Calculated properties

At the GGA-PBEsol level, OS3Tl2Y2 in Pm, #6 shows a directionally averaged hole effective mass (harmonic mean) of 0.405 m₀.
According to PBE0@PBE, TlSbI4 in Cmmm has a computed VBM–CBM gap of 1.73 eV.
At the PBE+D3(BJ) level, 1T-TiSe2 in P-3m1 shows a cell length a of 3.483 angstrom, a c lattice constant of 5.862 angstrom, a density of 5.551 g cm⁻³ and an average nearest-neighbour interatomic distance of 2.541 angstrom. Experimentally, it has a = 3.54, c = 5.99 Å (CdI2 type (C6)) and a density of 5.26 g/cm³ (hexagonal).
At the PET-OMat-S (machine-learned potential) level, Co3Fe8Ni in Pm-3m, #221 shows a Hill-averaged shear modulus G_H of 18.31 GPa, a VRH Young's modulus of 52.51 GPa, a second-order elastic constant C11 of 162.4 GPa, a second-order elastic constant C12 of 116.8 GPa and a second-order elastic constant C44 of 15.82 GPa.
At the DFT-LDA level, ST12 C shows a total energy with respect to the R-3 structure of 71.01 meV/atom.
According to GGA-PBE, Ca2Mg2HfScGe4 in Amm2 has a density of electronic states g(E) within roughly 0.2 eV on either side of the Fermi level of 0.351 states/eV per atom.
According to SCAN, LuO3Y in P3m1, #156 (+1% (0001) biaxial strain) has a computed VBM–CBM gap of 4.67 eV.
According to HSE06@PBE, BaSrHf2O6 in Fm-3m (+0.5% biaxial strain in the (111) plane) has a computed direct band gap of 5.314 eV.
According to LAK, WC-type NNb has a mean atomic volume of 11.1 A^3/atom. As measured, it has a volume of 10.44 Å³/atom (diffraction).
According to r²SCAN, Al2Co3Ta in Cm, #8 (remark: doubtful: it includes the strain energy of another functional's geometry) has a formation energy per atom of -0.15 eV/atom.
At the GFN1-xTB (tight binding) level, C5GeSi4 in I-4, #82 ([110] axis strained uniaxially by -3%) shows a computed VBM–CBM gap of 1.88 eV.
At the GW (G₀W₀@PBEsol) level, AlBP2 in P3m1, #156 shows a computed direct band gap of 1.971 eV.
At the HSE06@PBE level, InGaAl2N4 in Pm (+1.2% biaxial strain in the (010) plane) shows a computed VBM–CBM gap of 2.67 eV.
According to PET-OMat-S (machine-learned potential), Fe2Rh3In in P-3m1 (+0.5% biaxial strain in the (11-20) plane) has a strain energy per atom of 0.612 meV/atom and an average in-plane stress (tensile positive) of 1.310 GPa.
According to PET-OMat-S (machine-learned potential), Co4MoW in F-43m, #216 has a mean atomic volume of 12.0 A^3/atom.
According to SCAN, InN2Sc in Pmm2, #25 (+0.75% (001) biaxial strain) has an electron band mass of 0.23 m₀.